Simulation summary

BaMg$_2$N$_2$ (Pnma) / HSE06 / computed smallest direct gap 2.90 eV / computed band gap with SOC 2.89 eV
K$_4$SiSe$_2$S$_2$ (P2$_1$2$_1$2) / HSE06 / computed smallest direct gap 3.53 eV / computed band gap with SOC 3.50 eV
Ba2YFeO5 (P21/c) / r2SCAN+U / computed smallest direct gap 3.27 eV
NbVO$_4$ (Pbcn) / HSE06 / computed smallest direct gap 1.93 eV / crystal density 5.38 g/cm^3 / energy relative to the most stable decomposition products 54 meV per atom
BaLaSiN3 (Cmce) / r²SCAN / computed smallest direct gap 2.16 eV
CsCu$_2$VTe$_4$ (Pma2) / HSE06 / computed smallest direct gap 1.46 eV / computed band gap with SOC 1.05 eV
NaLi$_5$Zn$_6$V$_5$SbO$_{24}$ (P1) / GGA-PBEsol / computed smallest direct gap 3.26 eV
Ba$_3$InS$_4$Cl (I4/mcm) / HSE06 / computed smallest direct gap 3.99 eV / computed band gap with SOC 3.84 eV
RbScZr$_2$O$_6$ (P$\bar{3}$1m) / HSE06 / computed smallest direct gap 6.00 eV
Li$_2$CaZrF$_8$ (I$\bar{4}$) / HSE06 / computed smallest direct gap 8.65 eV / crystal density 3.56 g/cm^3 / energy relative to the most stable decomposition products -13 meV per atom
MgCdZnS$_3$ (Cc) / HSE06 / computed smallest direct gap 3.36 eV
CuAl$_5$O$_8$ (F$\bar{4}$3m) / r²SCAN / computed smallest direct gap 1.37 eV
AgAuSe (C2/m) / HSE06 / computed smallest direct gap 0.90 eV / computed band gap with SOC 0.74 eV
YMnWO$_6$ (Pna2$_1$) / HSE06 / computed smallest direct gap 2.57 eV
In3GaN4 (I-42m) / HSE06 / computed smallest direct gap 0.96 eV / computed band gap with SOC 0.96 eV
Li$_{12}$Cu$_5$MgAl$_{15}$Se$_7$S$_{25}$ (P1) / HSE06 / computed smallest direct gap 3.97 eV / computed band gap with SOC 3.95 eV
CaZr(AsO4)(PO4) (I-4m2) / HSE06 / computed smallest direct gap 5.83 eV
Ba$_4$HfO$_6$ (R$\bar{3}$c) / HSE06 / computed smallest direct gap 4.51 eV
Rb$_3$MgRh$_3$Sn$_3$O$_{14}$ (P1) / HSE06 / computed smallest direct gap 1.00 eV
gadolinium titanium tantalate (P2$_1$/c) / HSE06 / computed smallest direct gap 5.18 eV
BiICl$_4$ (C2/c) / HSE06 / computed smallest direct gap 3.23 eV
PbZrSiO5 (C2/c) / HSE06 / computed smallest direct gap 4.87 eV
Ba$_3$TaAs$_3$Se (R3m) / HSE06 / computed smallest direct gap 1.19 eV
gallium selenide (C2/m) / HSE06 / computed smallest direct gap 2.06 eV / computed band gap with SOC 2.04 eV [measured: GaSe (P-6m2): smallest direct gap 2.13 eV (10 K, quoted from Cingolani 1988); GaSe (phase not stated): band gap 2.1 eV (indirect)]
Hf$_2$TaO$_5$N (Pca2$_1$) / HSE06 / computed smallest direct gap 4.13 eV / crystal density 9.74 g/cm^3 / energy relative to the most stable decomposition products 50 meV per atom
RbCu$_3$S$_2$ (P$\bar{3}$m1) / HSE06 / computed smallest direct gap 2.84 eV / computed band gap with SOC 2.59 eV
Tm2GeO5 (Pnma) / HSE06 (remark: 4f levels left out) / computed smallest direct gap 5.78 eV
HfSn$_2$O$_4$ (P4$_2$/mbc) / HSE06 / computed smallest direct gap 2.68 eV
B5AsP4 (I-4m2) / r2SCAN+rVV10 / computed smallest direct gap 1.19 eV
beta-magnesium molybdate / HSE06 / computed smallest direct gap 5.23 eV / computed band gap with SOC 5.20 eV [measured: band gap 4.97 eV (single crystal, optical absorption edge)]
Y$_3$O$_4$F (R$\bar{3}$m) / HSE06 / computed smallest direct gap 6.32 eV
Cu$_2$SiSe$_2$S (Cc) / HSE06 / computed smallest direct gap 1.67 eV / computed band gap with SOC 1.64 eV